Computed values

- PtVS₂Se₂, two-dimensional structure: DFT-PBE net moment 0.17 μB/atom
- CdSnSSe [Amm2], at 6 GPa: WC theoretical band gap 0.00 eV
- Li₇SbO₆ [R3, no. 146]: DFT-PBE density 3.318 g/cm³, mean distance to the nearest neighbour 1.939 Å, lattice constant a 5.603 Å, lattice constant c 14.71 Å, mean distance from the Sb site to its 6 nearest neighbours 2.036 Å; vs measured: a = 5.393, c = 15.084 Å (diffraction)
- SnTiS₂Se₂, two-dimensional structure: DFT-PBEsol (remark: doubtful) work function 5.91 eV
- Hg₃Mg₂STe₄ [Cm, no. 8]: PET-MAD-S 1.6 (machine-learned potential) bulk modulus 40 GPa
- Sn₃S₅Se [P3m1, no. 156], biaxially strained by -1.5% in the (0001) plane: PBE0@PBE theoretical smallest direct gap 2.659 eV
- BeCa₃F₈ [Cmmm, no. 65]: AM05 (remark: doubtful) hole mass (harmonic mean over directions) 3.247 m_e
- BiTaTe4 [P-6m2], -2.25% uniaxial strain along [11-20]: optB88-vdW density of states within about 0.2 eV of the Fermi level 0.866 states/eV per atom